Simulation summary

Calculations on HfZr2Co9 in R-3m, #166 with DFT-HSE06 (remark: doubtful: it includes the strain energy of another functional's geometry) yield a ΔE_f of 0.38 eV/atom. In experiments on TiCu2Al (Fm-3m), the volume is 13.66 Å³/atom (diffraction). With DFT (LDA), we obtain for TiCu2Al in Fm-3m a V/N of 12.8 Å³/atom. With DFT-r2SCAN, we obtain for r-TiAl2 (pressurized to 10 GPa) a change in cell volume of -7.075 %. Calculations on InGaAlN3 in P3m1 with PET-MAD-S 1.6 (machine-learned potential) yield a Hill-averaged shear modulus G_H of 88.10 GPa, a VRH-averaged elastic modulus E of 226.5 GPa, a single-crystal elastic constant C11 of 315.6 GPa, a single-crystal elastic constant C12 of 108.8 GPa, a single-crystal elastic constant C13 of 88.16 GPa and a single-crystal elastic constant C33 of 384.6 GPa. Calculations on Ti2Pd5Cu in I4/mmm, #139 (lattice fixed to that of Mn2Pd5Cu) with GAM yield a calculated band gap of 0.00 eV. Calculations on InB4Sb5 in Imm2, #44 with PET-OMat-S (machine-learned potential) yield an incompressibility of 77 GPa. With DFT-PBEsol, we obtain for HfPo in Fm-3m a ΔE_f of 0.26 eV/atom. With DFT-r2SCAN, we obtain for YPtSiGe in Cm, #8 a V/N of 18.8 Å³/atom. Calculations on Ta8Co2AlGa in P422, #89 with DFT-HSE06 yield a V/N of 16.2 Å³/atom. Calculations on Sr2NiAuAl4 in Amm2 (-3% biaxial strain in the (001) plane) with MACE-MPA-0 (machine-learned potential) yield a strain energy per atom of 20.27 meV/atom and an average in-plane normal stress (+ tensile, − compressive) of -5.020 GPa. With DFT-r2SCAN, we obtain for CsKReBr6 in F-43m (remark: not the ground state) a magnetic moment of 0.33 μB/atom. Calculations on NbRuCoPt in Pmmm with DFT-r2SCAN yield an average DOS within approximately ±0.2 eV of the Fermi level of 0.574 states/eV per atom and an average Fermi velocity of 4.347 10⁵ m/s. With DFT-HSE06, we obtain for SrMnAgP in P4/nmm, #129 a magnetic moment of 1.13 μB/atom. Calculations on MnFePd2 in I4/mmm, #139 with DFT-PBEsol (remark: not the ground state; doubtful: it relaxed to a cell whose proportions differ from the given one's by over 8%) yield a lowest optical phonon frequency at Γ (imaginary shown as negative) of 132.5 1/cm. With r2SCAN+D4, we obtain for B4P3Bi in I-42m, #121 a hole eff. mass (directional harmonic avg.) of 0.257 m_0. Calculations on Ti5Zn2 in C2/m, #12 with DFT-PBEsol yield an average DOS within approximately ±0.2 eV of the Fermi level of 1.183 states/eV per atom. With PBEsol+DMFT, we obtain for RuNi3Cu2 in P3m1, #156 a highest long-lived on-site d-electron moment in the paramagnetic (PM) phase of 0.319 μB, a largest unscreened (instantaneous) d-shell local moment of 1.550 μB and a quasiparticle mass enhancement factor m*/m_b of 1.959. With r2SCAN+D3(BJ), we obtain for Sn2HfSe5S in Cm, #8 an electron band mass of 0.84 m_0. Calculations on Ga4Sb4P5As3 in Pmm2, #25 with DFT-r2SCAN yield a ρ of 5.320 g cm⁻³, an average nearest-neighbor distance ⟨d_NN⟩ of 2.501 angstrom, a unit cell dimension a of 3.857 angstrom, a length of lattice vector b of 10.46 angstrom, a lattice parameter c of 8.863 angstrom and a Sb-site bond length averaged over the 4 nearest neighbours of 2.653 angstrom. With DFT-HSE06, we obtain for Ca8Pt in Fm-3m (remark: doubtful) an average DOS within approximately ±0.2 eV of the Fermi level of 0.695 states/eV per atom. With PBE0, we obtain for AlBN2 in P3m1, #156 ((0001) plane strained biaxially by +1.5%, remaining dimensions unchanged) a calculated band gap of 6.38 eV. Calculations on BaCaCu8Sb4 in C2/m, #12 with MACE-MPA-0 (machine-learned potential) yield a V/N of 20.6 Å³/atom. With PET-OMat-S (machine-learned potential), we obtain for UCo4Sn in F-43m (+1.5% uniaxial strain along [111]) a V/N of 14.1 Å³/atom. With DFT-r2SCAN, we obtain for ZnNbVO6 in Cm, #8 a V/N of 11.6 Å³/atom.